Calculated properties

crystal & symmetry & case & theory & remark & electron affinity (EA) [eV] & lab value \\
\hline
(11$\bar{2}$0) rhombohedral Mg$_5$S$_3$Se$_2$ surface & R3m & 6.2 Å film & PBE & - & 3.15 & - \\
HfTiCo2Sb2 & R3m & (11-20) surface, 8.4 Å film & PBEsol & - & 4.08 & - \\
Hf$_3$S$_5$Te & - & two-dimensional crystal & PBEsol & doubtful & 5.06 & - \\
HfGeO4 & I-4m2 & (100) surface, 5.7 Å film & PBE & - & 3.72 & - \\
(11$\bar{2}$0) rhombohedral Al$_2$CTe surface & R3m & 7.2 Å film & WC & - & 3.82 & - \\
SnSiO$_4$ & - & film with its surfaces parallel to the (100) planes, about 9 Å thick (on the ordered crystal's own axes), with Se for the outermost O & WC & - & 4.55 & - \\
(001) rock salt lead telluride surface & - & 9.6 Å film & r2SCAN & - & 3.57 & PbTe (Fm-3m): electron affinity 4.6 eV (photoemission) \\
WMoTeSe$_3$ & - & two-dimensional crystal & PBEsol & doubtful & 5.02 & - \\
(110) NaCl-type strontium telluride surface & - & 7.0 Å film & HSE06@PBE & - & 2.49 & SrTe (Fm-3m): electron affinity 2.4 eV (temperature dependence of conductivity and thermionic emission) \\
(010) orthorhombic SnGeSi$_4$ surface & Imm2 & 12.0 Å film, hydrogen-capped & LDA & - & 3.65 & - \\
(010) monoclinic Ge$_2$SiN$_4$ surface & P2$_1$/m & 4.6 Å film & HSE06@PBE & - & 5.26 & - \\
(010) monoclinic Ga$_2$AsP surface & Cm & 17.6 Å film & HSE06@PBE & - & 3.61 & - \\
(001) monoclinic KSbS$_2$ surface & C2/c & 5.9 Å film & HSE06@PBE & - & 3.17 & - \\
Mo$_3$SeS$_2$Te$_3$ & - & two-dimensional crystal & PBE & doubtful & 4.03 & - \\
aluminum phosphide (AlP) & - & film with its surfaces parallel to the (110) planes, about 10 Å thick, with As for the outermost P & r2SCAN & - & 4.64 & - \\
(110) B1 sodium bromide surface & - & 8.5 Å film & PBE+D4 & - & 2.34 & NaBr (Fm-3m): electron affinity 0.4 eV (experimental parameter quoted from the review by Poole et al.) \\
(10$\bar{1}$0) hexagonal Mg$_3$SeTe$_2$ surface & P6$_3$mc & 3.9 Å film & HSE06@PBE & - & 2.80 & - \\
rubidium fluoride (RbF) & - & film with its surfaces parallel to the (001) planes, about 11 Å thick, with K for the outermost Rb & PBE+D3 & - & 0.87 & - \\
WS2 & - & V substituting for W in a sheet, under +0.5% of biaxial strain in its plane, 14.3% V & HSE06 & doubtful & 5.65 & - \\
(001) rock salt sodium fluoride surface & - & 9.4 Å film & rSCAN & - & 0.77 & - \\
hexagonal hafnium disulfide (HfS$_2$) & P6$_3$mc & two-dimensional crystal, 2 layers & r²SCAN+rVV10 & - & 5.16 & - \\
(11$\bar{2}$0) trigonal InGaSbAs surface & P3m1 & 6.6 Å film & PBEsol & - & 4.36 & - \\
Al$_2$BN$_3$ & - & two-dimensional crystal & PBEsol & - & 2.10 & - \\
(11$\bar{2}$0) rhombohedral GaAl$_3$Sb$_4$ surface & R3m & 8.7 Å film & r²SCAN+D3(BJ) & - & 4.12 & - \\
monoclinic Mo$_2$TeS$_3$ & Cm & two-dimensional crystal, 2 layers & LDA & doubtful & 3.72 & - \\
(11$\bar{2}$0) trigonal AuGaTe$_2$ surface & P3m1 & 8.8 Å film & LDA & - & 4.49 & - \\
orthorhombic BiCrS$_2$Br$_2$ & Pmm2 & two-dimensional crystal, 1 layer & r2SCAN & doubtful & 6.52 & - \\
(11$\bar{2}$0) trigonal Si$_3$CGe$_2$ surface & P3m1 & 3.6 Å film & PBEsol & - & 4.41 & - \\
(110) half-Heusler ZrCoBi surface & - & 4.4 Å film & PBE & - & 3.71 & - \\
Hg2GeO4 & Fddd & sheet, 1 layer & PBE+D3(BJ) & - & 4.39 & - \\
Bi2S3 & R-3m & sheet, 1 layer & PBE+D3(BJ) & - & 5.27 & - \\
SnMgO$_2$ & - & two-dimensional crystal & PBE & doubtful & 3.01 & - \\